Computed values

| Formula | Symmetry | System | lab value | Theory | Remark | Result |
|---|---|---|---|---|---|---|
| CaPtSi | Pnma | - | - | r2SCAN+rVV10, from the optical spectrum | - | ħω_p (Drude) 4.24 eV |
| potassium iodate | P1 | - | - | r²SCAN | without LO-TO splitting | highest-frequency Γ mode without LO–TO splitting 803 cm^-1 |
| NaTaS3 | Cmcm | - | - | r²SCAN | - | crystal density 5.12 g/cm3; formation energy with respect to competing phases 76 meV/atom; atomization energy per atom 4.73 eV per atom |
| BaCuSbSe3 | P21/m | - | - | a calculation of effective masses (r2SCAN on HSE06's structure, without spin-orbit coupling) | or more | largest principal effective mass of holes 50 m₀ |
| palladium thiophosphate | P-3m1 | - | - | r2SCAN, of the electrons alone, at long wavelengths | - | refractive index n 2.452; birefringence magnitude 0.017 |
| testibiopalladite (PdSbTe) | - | - | - | r²SCAN | - | hyperbolic window width ΔE 0.00 eV; chroma 7; lightness in CIE L*a*b* colour space 77; red–green coordinate a* 2; b* component in CIE L*a*b* color space -7; lowest principal plasma energy 3.70 eV |
| BiBr2F | Immm | - | - | optB86b-vdW | - | exfoliation energy 14.6 meV/Å² |
| Pb4B5P5O24 | R3 | - | - | r²SCAN | - | heat of formation -2.1 eV per atom |
| SrScHO2 | P4/mmm | - | - | PBEsol, harmonic | - | lowest Γ-point optical phonon frequency (PBEsol, negative if imaginary) -69 cm^-1; PBEsol wavenumber of the highest mode at q = 0 with no LO-TO correction 1739 cm^-1; min ω_ph(q) over cell-doubling q (PBEsol, < 0 if imaginary) -222 cm^-1; PBEsol minimum phonon frequency ω_min (negative if imaginary, otherwise set to 0) -222 cm^-1; PBEsol highest phonon frequency ω_max 1930 cm^-1 |
| Cr2S2ICl | Pmm2 | - | - | r2SCAN+rVV10 | - | CBM effective mass 0.66 m₀ |
| MDH | P41212 | - | Mg(OH)2 (P-3m1): volume = 8.15 Å³/atom (diffraction) | r²SCAN | - | mean atomic volume 7 A^3/atom |
| TiVC2 | R-3m | - | - | isotropic Eliashberg theory in PBEsol | - | isotropic Eliashberg T_c 2.6 K |
| ZnGa | R-3m | - | - | r2SCAN+rVV10 | - | mean atomic volume 16 A^3/atom |
| KGe2H | P3m1 | - | - | r²SCAN | - | calculated bandgap 1.0 eV |
| ZrSeS | P3m1 | - | ZrSeS (alloy, P-3m1): band gap = 1.32 eV (optical absorption) | HSE | - | calculated bandgap 1.4 eV |
| CsCuO2 | Immm | - | - | r2SCAN+rVV10 | - | crystal density 4.44 g/cm3; formation energy with respect to competing phases -51 meV/atom; atomization energy per atom 3.82 eV per atom |
| double perovskite Ba2MgTeO6 | - | - | - | HSE | - | heat of formation -2.3 eV per atom |
| δ-TaN | Fm-3m | compare: structure | band gap = 0 eV (NaCl type, a metal, no gap) | GGA-PBE | - | electronic band gap at the PBE level 0.00 eV |
| KZrSe2 | P63/mmc | - | - | r²SCAN | - | RMS Fermi velocity v_F,rms 4.97 10⁵ m/s; intermediate-to-minimum plasma frequency ratio 3.7 |
| ordered AgTa0.5Nb0.5O3 | P21 | - | - | HSE | - | calculated bandgap 3.3 eV |
| manganese(IV) fluoride | P43212 | - | - | r2SCAN+U | - | maximum local moment m_max 2.35 Bohr magnetons; saturation magnetisation μ_0M_s 0.00 T; lowest energy among non-FM spin configurations, referenced to FM -4 meV per magnetic atom |
| K2ZnCH6 | Pnma | - | - | r²SCAN | - | mean atomic volume 13 A^3/atom |
| LiCl2 | P42/mnm | - | - | r2SCAN+rVV10 | - | mean atomic volume 22 A^3/atom |
| alpha-zirconium nitride bromide | - | - | volume = 21.37 Å³/atom (diffraction) | r²SCAN | - | mean atomic volume 22 A^3/atom |